ScSbSe (space group P4/nmm) / rSCAN / mean atomic volume 24 Å³/atom
MgS (space group Pmmn) / PET-OMat-S (machine-learned potential) / mean atomic volume 25 Å³/atom; vs expt.: MgS (Fm-3m): volume 17.61 Å³/atom (diffraction)
Rb₂CrF₄ (space group I4/mmm) / PBEsol (remark: doubtful: two programs disagree under PBEsol) / maximum spin magnetic moment on a single atom 3.306 μB
BaMn₂Bi₂ (space group I4/mmm), under an applied pressure of 1.5 GPa / MACE-MPA-0 (machine-learned potential) / lowest optical phonon frequency at Γ (imaginary shown as negative) 46.56 cm⁻¹
Pb2Cd2S3Se (space group R-3m) / HSE06 / mean atomic volume 24 Å³/atom
ordered In₀.₅Ga₀.₅Se₀.₅S₀.₂₅Te₀.₂₅ (space group Cm) / rVV10 (remark: doubtful: the gap is so narrow that the bands may be inverted) / CBM effective mass 0.12 m_0
Ti₂N₂S (space group I4/mmm) / AM05 / mean atomic volume 16 Å³/atom
BeCdZn₂Se₄ (space group Pmm2) / r2SCAN / mean atomic volume 23 Å³/atom
Ta₂Ti₃N₅ (space group P-6m2), keeping the Ta₂W₃N₅ lattice / PBEsol+DMFT / largest paramagnetic-state d-shell local moment at long times 0.246 μB / highest instantaneous on-site magnetic moment of the d electrons 1.441 μB / m*/m_band 1.256
BaLaPd₂As₂ (space group P-3m1) / LDA / E_f -1.1 eV atom⁻¹
Sc8Zr2ZnHg (space group I4/mmm), -2% uniaxial strain along [110] / PET-OMAD-S (machine-learned potential) / E_strain 1.840 meV atom⁻¹ / σ (uniaxial, tension positive) -1.330 GPa
ordered Cd₀.₅Zn₀.₅Se₀.₅Te₀.₅ (space group I2₁2₁2₁) / PBEsol / theoretical Eg 0.6 eV